How well do first-principles methods describe C4H6AuF6N2P (Pa-3)?

### Volume
| source | value | notes |
|---|---|---|
| SevenNet-l3i5+D3(BJ) (machine-learned potential) | 11.93 Å³/atom | calculated |
| r2SCAN+D3(BJ) | 11.25 Å³/atom | calculated |
| rVV10 | 11.43 Å³/atom | calculated |
| lab | 11.80 Å³/atom | 90 K, diffraction |

### Lattice constant a
| source | value | notes |
|---|---|---|
| rVV10 | 9.707 Å | calculated |
| lab | 9.81 Å | 90 K, diffraction |